First-principles data

Q: What does PBEsol give for intermetallic Cu2Al3 (P-3m1, no. 164) (+2% biaxial strain in the (0001) plane)?
A: The a is 4.180 angstrom, the lattice constant c is 4.946 angstrom, the crystal density is 4.617 g/cm³, the mean nearest-neighbor separation is 2.456 angstrom, the smallest first-neighbour distance of aluminum is 2.437 angstrom and the longest Al–neighbour distance in the first coordination sphere is 2.975 angstrom.
Measurements on unstrained Cu2Al3 (P-3m1) find a = 4.106, c = 5.094 Å (powder).

Q: What does PBEsol give for rock-salt CaTe (Fm-3m)?
A: The a is 6.292 angstrom, the crystal density is 4.471 g/cm³, the mean nearest-neighbor separation is 3.146 angstrom and the mean interatomic distance between calcium and its 6 nearest neighbouring atoms is 3.146 angstrom.
When it is measured, a = 6.358 Å (cubic) and the density is 4.33 g/cm³ (B1).

Q: What does PBEsol give for WC-type NbN (P-6m2)?
A: The a is 2.935 angstrom, the lattice constant c is 2.857 angstrom, the crystal density is 8.331 g/cm³, the mean nearest-neighbor separation is 2.216 angstrom, the smallest first-neighbour distance of niobium is 2.216 angstrom and the longest Nb–neighbour distance in the first coordination sphere is 2.216 angstrom.
When it is measured, a = 2.94, c = 2.79 Å (diffraction). When NbN (phase not stated) is measured, the density is 8470 kg/m³.

Q: What does PBEsol give for the yttrium platinum antimonide YPtSb (F-43m, no. 216)?
A: The a is 6.529 angstrom, the crystal density is 9.685 g/cm³, the mean nearest-neighbor separation is 2.827 angstrom, the smallest first-neighbour distance of yttrium is 2.827 angstrom and the longest Y–neighbour distance in the first coordination sphere is 2.827 angstrom.
When it is measured, a = 6.516 Å (diffraction).

Task: estimate the PBEsol result for hexagonal NiS (at 10 GPa).
Answer: a 3.345 angstrom, lattice constant c 4.978 angstrom, crystal density 6.249 g/cm³, mean nearest-neighbor separation 2.297 angstrom, smallest first-neighbour distance of sulfur 2.297 angstrom and longest S–neighbour distance in the first coordination sphere 2.297 angstrom
Experiment gives NiS (NiAs type, P63/mmc) at ambient pressure a density of 5.5 g/cm³. Experiment gives NiS (β, hexagonal, P63/mmc) at ambient pressure a = 9.62 Å.

Q: What does PBEsol give for TiTaW2 (P4mm)?
A: The a is 3.160 angstrom, the lattice constant c is 6.472 angstrom, the crystal density is 15.33 g/cm³ and the mean nearest-neighbor separation is 2.732 angstrom.

Task: estimate the PBEsol result for 3R-CaSi2 (R-3m, no. 166) (at 1 GPa).
Answer: a 3.792 angstrom, lattice constant c 15.58 angstrom, crystal density 2.471 g/cm³, mean nearest-neighbor separation 2.611 angstrom, smallest first-neighbour distance of calcium 3.041 angstrom and longest Ca–neighbour distance in the first coordination sphere 3.083 angstrom
In experiments on CaSi2 (3-layer polytype, R-3m) at ambient pressure, a = 3.825, c = 15.882 Å (powder X-ray diffraction). In experiments on CaSi2 (C12, R-3m) at ambient pressure, the density is 2.5 g/cm³.

Task: estimate the PBEsol result for L12 ScGa3 (-0.75% biaxial strain in the (111) plane).
Answer: a 4.039 angstrom, crystal density 6.404 g/cm³, mean nearest-neighbor separation 2.843 angstrom, smallest first-neighbour distance of scandium 2.843 angstrom, longest Sc–neighbour distance in the first coordination sphere 2.869 angstrom and (111) out-of-plane strain 0.582 %
Experiment gives unstrained ScGa3 (Pm-3m) a = 4.095 Å (diffraction).

Task: estimate the PBEsol result for the hafnium platinum silicide HfPtSi (F-43m, no. 216) (+0.75% biaxial strain in the (111) plane).
Answer: a 6.068 angstrom, crystal density 11.95 g/cm³, mean nearest-neighbor separation 2.608 angstrom, smallest first-neighbour distance of silicon 2.603 angstrom, longest Si–neighbour distance in the first coordination sphere 2.635 angstrom and (111) out-of-plane strain -0.604 %

Q: What does PBEsol give for the zirconium titanium nitride ZrTiN (Pmn21, no. 31)?
A: The a is 3.143 angstrom, the unit-cell parameter b is 5.150 angstrom, the lattice constant c is 5.146 angstrom, the crystal density is 6.105 g/cm³ and the mean nearest-neighbor separation is 2.130 angstrom.

Q: What does PBEsol give for GaBNP (P3m1, no. 156)?
A: The a is 3.179 angstrom, the lattice constant c is 5.352 angstrom, the crystal density is 4.448 g/cm³, the mean nearest-neighbor separation is 1.773 angstrom, the smallest first-neighbour distance of phosphorus is 1.976 angstrom and the longest P–neighbour distance in the first coordination sphere is 1.976 angstrom.

Task: estimate the PBEsol result for rock-salt SrS (Fm-3m, no. 225) (at 8 GPa).
Answer: a 5.749 angstrom, crystal density 4.185 g/cm³, mean nearest-neighbor separation 2.874 angstrom, smallest first-neighbour distance of strontium 2.874 angstrom, longest Sr–neighbour distance in the first coordination sphere 2.874 angstrom and change in cell volume -11.01 %
As measured, SrS (Fm-3m) at ambient pressure has a density of 3.643 g/cm³. As measured, SrS (cubic, Fm-3m) at ambient pressure has a = 6.02 Å.

Task: estimate the r2SCAN result for ordered Ge0.25Si0.75 (P-4m2, no. 115) (-1.6% biaxial strain in the (001) plane).
Answer: a 3.822 angstrom, lattice constant c 5.549 angstrom, crystal density 3.214 g/cm³, mean nearest-neighbor separation 2.354 angstrom, smallest first-neighbour distance of silicon 2.346 angstrom and longest Si–neighbour distance in the first coordination sphere 2.378 angstrom

Task: estimate the PBEsol result for Sr2ZnN2 (I4/mmm) (at 20 GPa).
Answer: a 3.582 angstrom, lattice constant c 12.04 angstrom, crystal density 5.775 g/cm³, mean nearest-neighbor separation 2.020 angstrom, smallest first-neighbour distance of strontium 2.396 angstrom and longest Sr–neighbour distance in the first coordination sphere 2.534 angstrom
In experiments on Sr2ZnN2 (I4/mmm) at ambient pressure, a = 3.857, c = 12.935 Å (diffraction).

Q: What does PBEsol give for zinc-blende AlP (F-43m, no. 216) (at 3 GPa)?
A: The a is 5.410 angstrom, the crystal density is 2.431 g/cm³, the mean nearest-neighbor separation is 2.343 angstrom, the smallest first-neighbour distance of phosphorus is 2.343 angstrom, the longest P–neighbour distance in the first coordination sphere is 2.343 angstrom and the change in cell volume is -3.187 %.
Measurements on AlP (F-43m) at ambient pressure find a = 5.467 Å. Measurements on AlP (zincblende, F-43m) at ambient pressure find a density of 2.424 g/cm³ (calculated from crystal structure).

Task: estimate the PBEsol result for intermetallic Li2AuSn (F-43m, no. 216) (at 16 GPa).
Answer: a 6.099 angstrom, crystal density 9.650 g/cm³, mean nearest-neighbor separation 2.641 angstrom, smallest first-neighbour distance of tin 2.641 angstrom, longest Sn–neighbour distance in the first coordination sphere 2.641 angstrom and change in cell volume -14.94 %
When Li2AuSn (F-43m) at ambient pressure is measured, a = 6.438 Å (diffraction).

Task: estimate the PBEsol result for GeSi2 (I-4m2, no. 119).
Answer: a 3.902 angstrom, lattice constant c 16.55 angstrom, crystal density 3.397 g/cm³ and mean nearest-neighbor separation 2.382 angstrom

Q: What does PBEsol give for half-Heusler ScAuSn (F-43m, no. 216)?
A: The a is 6.419 angstrom, the crystal density is 9.056 g/cm³ and the mean nearest-neighbor separation is 2.780 angstrom.
In experiments on it, a = 6.419 Å (diffraction).

Q: What does PBEsol give for cubic perovskite RbMgF3 (Pm-3m)?
A: The a is 4.063 angstrom, the crystal density is 4.129 g/cm³ and the mean nearest-neighbor separation is 2.200 angstrom.

Q: What does PBEsol give for TiMoC (R3m)?
A: The a is 3.020 angstrom, the lattice constant c is 14.17 angstrom, the crystal density is 6.938 g/cm³ and the mean nearest-neighbor separation is 2.089 angstrom.

Q: What does PBEsol give for cubic K2SiF6 (Fm-3m) (at 3 GPa)?
A: The a is 7.799 angstrom, the crystal density is 3.085 g/cm³, the mean nearest-neighbor separation is 1.938 angstrom, the smallest first-neighbour distance of potassium is 2.768 angstrom, the longest K–neighbour distance in the first coordination sphere is 2.768 angstrom and the change in cell volume is -9.812 %.
In the lab, K2SiF6 (J1_1 (K2PtCl6 type), Fm-3m) at ambient pressure shows a = 8.19 Å (diffraction). In the lab, K2SiF6 (cubic, Fm-3m) at ambient pressure shows a density of 2.665 g/cm³ (290 K).

Task: estimate the PBEsol result for Rb (Im-3m).
Answer: a 5.565 angstrom, crystal density 1.647 g/cm³, mean nearest-neighbor separation 4.820 angstrom, smallest first-neighbour distance of rubidium 4.820 angstrom and longest Rb–neighbour distance in the first coordination sphere 4.820 angstrom
Experimentally, Rb (Im-3m) has a = 5.585 Å (bcc, 0 K) and a density of 1.53 g/cm³ (at STP).

Q: What does PBEsol give for ordered ZnSe0.5Te0.5 (P-4m2, no. 115) (at 4 GPa)?
A: The a is 4.066 angstrom, the lattice constant c is 5.715 angstrom, the crystal density is 5.927 g/cm³, the mean nearest-neighbor separation is 2.455 angstrom, the smallest first-neighbour distance of zinc is 2.424 angstrom and the longest Zn–neighbour distance in the first coordination sphere is 2.550 angstrom.

Q: What does PBEsol give for chalcopyrite AgAlTe2?
A: The a is 6.284 angstrom, the lattice constant c is 12.12 angstrom, the crystal density is 5.415 g/cm³ and the mean nearest-neighbor separation is 2.662 angstrom.
Measurements on it find a = 6.309, c = 11.85 Å (chalcopyrite, 298 K).